First-principles data

trigonal In$_{6}$N$_{5}$P [P3m1]
functional: DFT-PBEsol
elastic constant C44: 34.31 GPa

tetragonal lutetium tantalum oxide LuTaO$_{4}$ [P-4m2], at p = 6 GPa
functional: revPBE
computed band gap: 1.90 eV

ordered SbOCl$_{0.5}$Br$_{0.5}$, atomically thin sheet, uniaxial strain of +4.8% in the sheet plane, transverse to the shortest primitive vector, no Poisson relaxation
functional: DFT (LDA)
hole mass (harmonic mean over directions): 0.871 m_e

monoclinic tungsten molybdenum nitride WMo$_{5}$N$_{6}$ [C2/m]
functional: WC
remark: doubtful: it includes the strain energy of another functional's geometry
energy of formation: -0.76 eV per atom

Pb3SnS4 [P4/mmm], +0.8% biaxial strain in the (110) plane
functional: DFT (LDA)
energy relative to the unstrained cell: 1.640 meV/atom
mean in-plane stress, positive in tension: 1.288 GPa

Be3Cd2Zn2S7 [R3m]
functional: MACE-MPA-0+D3(BJ) (machine-learned potential)
lowest optical phonon at the zone centre (negative if imaginary): 29.32 cm⁻¹

CdI2-type HfSe$_{2}$, biaxially strained by +1.5% in the (0001) plane
functional: r2SCAN+rVV10
computed band gap: 0.87 eV
measured: unstrained HfSe2 (P-3m1): band gap 1.1 eV

cubic copper magnesium phosphide Cu$_{3}$Mg$_{3}$P$_{4}$ [P-43m]
functional: DFT-PBEsol
density of states within about 0.2 eV of the Fermi level: 0.515 states/eV per atom

trigonal WTiS$_{2}$Se$_{2}$ [P3m1]
functional: GFN1-xTB (tight binding)
remark: doubtful: it relaxed to a cell whose proportions differ from the given one's by over 8%
volume: 17.4 Å³ per atom

monoclinic ordered MoS$_{1.5}$Se$_{0.5}$ [P2$_{1}$/m], biaxially strained by +1.2% in the (001) plane
functional: PET-OMat-S+D3(BJ) (machine-learned potential)
volume: 18.4 Å³ per atom

trigonal cadmium gallium oxide Cd$_{2}$Ga$_{2}$O$_{5}$ [P-3m1], at p = 6 GPa
functional: GW (G₀W₀@PBE)
computed smallest direct gap: 1.738 eV

MgZn4O5 [P3m1], P3m1 order with 10% unlike pairs
functional: HSE06@PBE
computed band gap: 2.74 eV
measured: Zn0.8Mg0.2O (alloy, wurtzite, P63mc): optical gap 3.75 eV (film, 300 K, nominal composition, Mg fraction 0.1725 by EDX, Tauc plot of absorption)

PbHgSeTe [R3m]
functional: PET-MAD-S 1.6 (machine-learned potential)
lowest optical phonon at the zone centre (negative if imaginary): 42.52 cm⁻¹

rutile TiO$_{2}$ [P4$_{2}$/mnm], biaxially strained by +0.5% in the (001) plane
functional: DFT-r2SCAN
remark: without LO-TO splitting
top optical phonon: 803 cm⁻¹
measured: unstrained TiO2 (rutile, P42/mnm): highest zone-centre phonon 826 cm⁻¹ (Raman-active B2g mode)

ordered BiPSe$_{0.5}$S$_{1.5}$Te, atomically thin sheet
functional: DFT-PBEsol
remark: doubtful
electron affinity: 4.87 eV

indium selenide InSe, atomically thin sheet
functional: DFT (LDA)
electron affinity: 4.52 eV